Computed values

La2PtGa3 [Imm2]
functional: BLYP
calculated bandgap energy: 0.00 eV

Ti3Co2Cu [P4/mmm], -3% isotropic strain within the (001) plane
functional: rMS-RPBEl
calculated bandgap energy: 0.00 eV

Li2LaGaO4 [I-42m]
functional: HSEsol
calculated bandgap energy: 6.02 eV

Pb3CdSe4 [C2/m], (010)-plane biaxial strain: -2.25%, cell clamped out of plane
functional: HSE06
remark: doubtful: the k-points may have missed a band edge, or a crossing of bands
calculated bandgap energy: 1.16 eV

Ga2AsSb [P3m1], [11-20] axis strained uniaxially by +2.4%
functional: PBEsol
calculated bandgap energy: 0.00 eV
experiment: unstrained GaAs0.5Sb0.5 (alloy, F-43m): band gap 0.81 eV

AlB3N4 [P-4m2]
functional: HSE06
calculated bandgap energy: 4.64 eV

LiFeF6 [P312]
functional: DD-PBE0
calculated bandgap energy: 5.15 eV

NbOClBr2 [C2], [100] axis strained uniaxially by -2.4%
functional: B1WC
calculated bandgap energy: 3.14 eV

AgScSe2 [I-42d], lattice fixed to that of AgInSe2
functional: HISS
calculated bandgap energy: 2.95 eV

MgCd2SeSTe [Cm]
functional: HSE06
calculated bandgap energy: 1.94 eV

magnesium oxide, [111] axis strained uniaxially by +0.75%
functional: optPBE-vdW
calculated bandgap energy: 4.66 eV
experiment: unstrained MgO (Fm-3m): band gap 7.6 eV

iron germanide [Pm-3m]
functional: TPSS
calculated bandgap energy: 0.00 eV
experiment: FeGe (hexagonal kagome (CoSn type), P6/mmm): band gap 0 eV (metallic, no gap)

RbCa2Cl5 [Immm], under 1.5 GPa
functional: ωB97X
calculated bandgap energy: 11.27 eV

Hf2ZnIn [P4/mmm]
functional: HSE06
calculated bandgap energy: 0.00 eV

Mg2Zn2S3Se [P3m1], -1% uniaxial strain along [11-20]
functional: LDA
calculated bandgap energy: 1.80 eV

stannite CuZn2InS4 [I-42m]
functional: HSE06
calculated bandgap energy: 2.07 eV

In4S4TeSe [Imm2], [010]–[001] shear strain: +1.5%
functional: TPSSh
calculated bandgap energy: 2.35 eV

Nb2BSb [P63/mmc]
functional: HISS
calculated bandgap energy: 0.00 eV

KPbSeI [R3m]
functional: PBE0
calculated bandgap energy: 3.46 eV

Mn2NiPt9 [P-3m1]
functional: optB88-vdW
calculated bandgap energy: 0.00 eV

Ti6O [P-31m], [0001] axis strained uniaxially by +3.6%
functional: PBEsol
calculated bandgap energy: 0.00 eV

wurtzite zinc sulfide [P63mc], [11-20] axis strained uniaxially by -1.6%
functional: r2SCAN
calculated bandgap energy: 2.74 eV
experiment: unstrained ZnS (2H, P63mc): band gap 3.91 eV (2 K, gap at Gamma)

La4NiGa3 [Pmm2]
functional: HSE06
calculated bandgap energy: 0.00 eV

Nb3TeSe8 [C2/m]
functional: LDA
calculated bandgap energy: 0.00 eV

c-boron nitride, [001] axis strained uniaxially by +3.6%
functional: HSE06
calculated bandgap energy: 5.40 eV
experiment: unstrained BN (cubic, F-43m): band gap 6.4 eV

Sn2SSeTe2 [P3m1]
functional: HISS
calculated bandgap energy: 0.00 eV

Nb4TaC2N3 [P-6m2]
functional: HSEsol
calculated bandgap energy: 0.00 eV

Hf2N2Se [P63/mmc], +1.5% isotropic strain within the (0001) plane
functional: r2SCAN
calculated bandgap energy: 0.96 eV

GeSe [I4/mmm], at 2 GPa
functional: LDA
calculated bandgap energy: 0.00 eV
experiment: GeSe (Pnma) at ambient pressure: band gap 1.08 eV (powder, optical reflectance)

SrCuAs [P-6m2]
functional: LDA
calculated bandgap energy: 0.00 eV

CaC2N2S2 [C2/c]
functional: BLYP
calculated bandgap energy: 3.50 eV

In3AlP2As2 [P3m1], -1.5% uniaxial strain along [1-100]
functional: MGGAC
calculated bandgap energy: 1.62 eV